Calculations on FrLaO2 (P63/mmc) with DFT-HSE06 yield a theoretical least direct gap of 4.13 eV, a theoretical band gap with spin-orbit coupling of 4.03 eV, a density of 7.52 g/cm³ and an energy above competing phases of -14 meV/atom.

With DFT-r2SCAN, we obtain for Ra$_2$LaTaO$_6$ (No. 12) a theoretical least direct gap of 4.08 eV.

With DFT-HSE06, we obtain for rubidium hydride (No. 221) a theoretical least direct gap of 4.34 eV. Measurements on RbH (Fm-3m) find a band gap of 4.91 eV (powder, optical transmission).

With r2SCAN+U, we obtain for Cs2NaAlBr6 (Fm-3m) a theoretical least direct gap of 3.28 eV.

Calculations on niobium oxynitride (No. 109) with DFT-r2SCAN yield a theoretical least direct gap of 1.80 eV. As measured, NbON (P21/c) has a band gap of 2.1 eV (film).

Calculations on Ra2LaI2Br5 (P21/m) with DFT-HSE06 yield a theoretical least direct gap of 4.24 eV.

Calculations on Mg$_2$P$_2$Se$_6$ (No. 14) with DFT-HSE06 yield a theoretical least direct gap of 2.87 eV.

With DFT-HSE06, we obtain for Li3VS4 (P-43m) a theoretical least direct gap of 3.26 eV.